Calculated properties

## GaAlN2 (P3m1)
B3LYP results
calculated direct gap Eg,dir: 4.514 eV

## InCuO2 (P4mm)
LDA results
mean density of states in a window of roughly ±0.2 eV centred on EF: 0.267 states/eV per atom
mean Fermi velocity ⟨vF⟩: 6.024 10⁵ m/s

## ReSSe (R3m)
LAK results
mean density of states in a window of roughly ±0.2 eV centred on EF: 0.662 states/eV per atom
mean Fermi velocity ⟨vF⟩: 3.663 10⁵ m/s

## VSeTe, sheet
LDA results
remark: doubtful
work function Φ: 5.32 eV

## monoclinic TiO (C2/m), -1% isotropic strain within the (001) plane
GFN1-xTB (tight binding) results
remark: doubtful: it relaxed to a cell whose proportions differ from the given one's by over 8%
average volume per atom: 10.7 A^3/atom
expt.: unstrained TiO (C2/m): volume 10.80 Å³/atom (diffraction)

## Nb2SSe2Te (P3m1), +0.5% isotropic strain within the (0001) plane
PBE+D3(BJ) results
average volume per atom: 21.7 A^3/atom

## alpha-PbO2-type SnO2 (Pbcn)
PBEsol results
volumetric mass density: 6.992 g/cm³
mean nearest-neighbour distance: 2.041 angstrom
a-axis length: 4.743 angstrom
b: 5.751 angstrom
lattice constant c: 5.248 angstrom
average Sn-site bond length (6 nearest neighbors): 2.074 angstrom
expt.: a = 4.714, b = 5.727, c = 5.214 Å (powder, X-ray diffraction, on the paper's own axes); SnO2 (tetragonal, P42/mnm): density 6950 kg/m³, or 6.95 g/cm³ (293 K)

## V2CoO3F6 (C2)
PBE+U results
average volume per atom: 13.5 A^3/atom